Simulation summary

compound & symmetry & measured & theory & result \\
\hline
monoclinic MnTiS₄ & P2/m, no. 10 & - & r2SCAN+rVV10 & theoretical smallest direct band-gap energy Eg,dir 0.38 eV \\
monoclinic C₇H₇N₃O & P2₁/c, no. 14 & - & HSE06 & theoretical smallest direct band-gap energy Eg,dir 4.13 eV; theoretical band-gap energy (incl. SOC) 4.13 eV \\
triclinic C₁₀H₁₃NO₅ & P1̄, no. 2 & - & HSE06 & theoretical smallest direct band-gap energy Eg,dir 3.49 eV; theoretical band-gap energy (incl. SOC) 3.39 eV \\
tetragonal SrAcCrO₄ & I4mm, no. 107 & - & r2SCAN+U & theoretical smallest direct band-gap energy Eg,dir 2.91 eV; theoretical band-gap energy (incl. SOC) 2.74 eV \\
C5H8Cl3MnNO & P21/c & - & HSE06 & theoretical smallest direct band-gap energy Eg,dir 3.21 eV \\
monoclinic BaAuSbTe₃ & P2₁/m, no. 11 & - & HSE06 & theoretical smallest direct band-gap energy Eg,dir 0.90 eV; theoretical band-gap energy (incl. SOC) 0.59 eV; theoretical minimum direct band gap with spin-orbit coupling 0.71 eV \\
tetragonal ordered AgI₀.₅Br₀.₅ & I4̄2d, no. 122 & - & HSE06 & theoretical smallest direct band-gap energy Eg,dir 2.43 eV; theoretical band-gap energy (incl. SOC) 2.23 eV; theoretical minimum direct band gap with spin-orbit coupling 2.23 eV \\
KCd2AtO6 & R3 & - & HSE06 & theoretical smallest direct band-gap energy Eg,dir 1.81 eV; theoretical band-gap energy (incl. SOC) 1.79 eV; theoretical minimum direct band gap with spin-orbit coupling 1.84 eV \\
orthorhombic ordered Cd₀.₂₅Zn₀.₇₅O & Pmn2₁, no. 31 & Cd0.25Zn0.75O (alloy, P63mc): band gap 2.46 eV (film, near-band-edge luminescence) & HSE06 & theoretical smallest direct band-gap energy Eg,dir 1.99 eV; theoretical band-gap energy (incl. SOC) 1.97 eV \\
orthorhombic Cu₂FeGeS₄ & Pmn2₁, no. 31 & - & HSE06 & theoretical smallest direct band-gap energy Eg,dir 2.08 eV \\
Cs3Ba2PuO6 & C2/m & - & HSE06 & theoretical smallest direct band-gap energy Eg,dir 3.11 eV \\
trigonal Mg₂Al₂Se₅ & P3̄m1, no. 164 & - & r2SCAN+rVV10 & theoretical smallest direct band-gap energy Eg,dir 1.82 eV \\
cubic Cd₆SnO₈ & Fm3̄m, no. 225 & - & r2SCAN & theoretical smallest direct band-gap energy Eg,dir 0.57 eV; theoretical band-gap energy (incl. SOC) 0.55 eV \\
tetragonal CuScOSe & P4/nmm, no. 129 & - & HSE06 & theoretical smallest direct band-gap energy Eg,dir 2.41 eV; theoretical band-gap energy (incl. SOC) 2.23 eV \\
monoclinic Ca₁₁Mn₂N₁₀ & Cm, no. 8 & - & HSE06 & theoretical smallest direct band-gap energy Eg,dir 1.53 eV \\
orthorhombic CsMgScF₆ & Imma, no. 74 & - & HSE06 & theoretical smallest direct band-gap energy Eg,dir 8.70 eV; theoretical band-gap energy (incl. SOC) 8.57 eV \\